Within PBE, tetragonal Ba2 O6 Ru1 Ti1 (space group P4/mmm, no. 123) (constrained to the Sr2TiRuO6 lattice) is found to have a density of states within about 0.2 eV of the Fermi energy of 0.353 states/eV per atom. Within HSE06@PBE, rhombohedral Bi1 O6 Pb2 Ta1 (space group R-3, no. 148) (uniaxial strain ε = -1% along [11-20]) is found to have a theoretical energy band gap of 2.93 eV. Within WC, a 2D form of Hf3 S4 Se2 (biaxial in-plane strain ε = -0.75%) is found to have a theoretical lowest direct bandgap of 0.997 eV. rhombohedral In1 Pb1 Se1 (space group R-3m, no. 166) was studied in LDA (VWN), where its density of states within about 0.2 eV of the Fermi energy equals 0.444 states/eV per atom. Within r2SCAN+rVV10, Ta2Nb2VMoN6 (space group P-6) (+1% uniaxial strain along [0001]) is found to have a density of states within about 0.4 eV of the Fermi energy of 0.339 states/eV per atom. orthorhombic Bi1 Nb1 O6 Sr2 (space group Pmm2, no. 25) was studied in MACE-MPA-0 (machine-learned potential), where its min. optical phonon freq. at Γ (imag. as negative) equals -69.55 cm⁻¹. When unstrained Ga2O3 (C2/m) is measured, the volume is 10.44 Å³/atom (273 K, diffraction). beta-Ga2O3 (space group C2/m) (+1% biaxial strain in the (100) plane) was studied in GFN1-xTB (tight binding), where its volume equals 11.3 Å3/atom. orthorhombic Li4 O1 S3 Sn1 (space group Cmc21, no. 36) was studied in SevenNet-l3i5 (machine-learned potential), where its B0 equals 38 GPa. In experiments on Ba1 O3 Ti1 (tetragonal, P4mm), the smallest direct gap is 3.05 eV (single crystal, 298 K, from k^2 extrapolation, optical absorption edge). orthorhombic Ba1 O3 Ti1 (space group Amm2, no. 38) was studied in PBE, where its theoretical lowest direct bandgap equals 2.852 eV. stannite Cu2HgSiTe4 (space group I-42m) (-2.4% biaxial strain in the (001) plane) was studied in PBEsol, where its min. optical phonon freq. at Γ (imag. as negative) equals 34.73 cm⁻¹. Within PBEsol, MgSnAs2 (space group R3m) (+1.5% uniaxial strain along [0001]) is found to have a volume of 28.4 Å3/atom. Within PBEsol, CoNi2Si (space group Fm-3m) is found to have a net magnetic moment μ of 0.28 Bohr magnetons per atom.